DFT results

Within hybrid DFT (HSE06), Cd2ScZn (space group F-43m) is found to have a calculated E_gap of 0.00 eV.
Within LDA+SOC, perovskite FeSrO₃ (+3% biaxial strain parallel to (110), zero out-of-plane strain) is found to have a calculated E_gap of 0.00 eV. Measurements on FeSrO3 (Pm-3m) find a band gap of 0.0 eV (film, ellipsometry).
Within PET-MAD-S 1.6 (machine-learned potential), trigonal Cd₄Hg₂SeTe₅ (space group No. 156) is found to have an elastic stiffness c44 of 9.94 GPa, a Poisson's ratio from the Hill-averaged bulk and shear moduli of 0.364, an isotropic aggregate V_P of 2.956 km s⁻¹, an aggregate shear-wave velocity V_S of 1.367 km s⁻¹ and a θ_D from elastic constants of 141.2 K.
tetragonal intermetallic ScPtPd₂ (space group No. 123) was studied in PET-OMat-S (machine-learned potential), where its average volume per atom equals 16.1 Å^3/atom.
Within DFT-PBEsol, tetragonal intermetallic Ti₃Ga (space group No. 139) is found to have an average volume per atom of 15.8 Å^3/atom. In experiments on Ti3Ga (P63/mmc), the volume is 16.54 Å³/atom (diffraction).
Within rev-vdW-DF2, rhombohedral ordered In₀.₅Ga₀.₅P₀.₅As₀.₅ (space group No. 160) ((0001) biaxial strain, ε = -3%) is found to have a ΔE vs. the undeformed cell of 19.33 meV atom⁻¹ and a mean in-plane stress (negative in compression) of -4.345 GPa.
monoclinic YAgSe₂ (yttrium silver selenide) (space group No. 12) ((010) biaxial strain, ε = -1%) was studied in DFT-PBEsol, where its lowest zone-center optical phonon frequency (negative if imaginary) equals 55.41 cm⁻¹, its mean high-frequency relative permittivity equals 8.833 and its mean long-wavelength refractive index equals 2.972.
trigonal Eu₃Mg₂Cu₂P₄ (europium magnesium copper phosphide) (space group No. 164) was studied in DFT-PBEsol (remark: without LO-TO splitting), where its top zone-centre optical mode equals 360 cm⁻¹.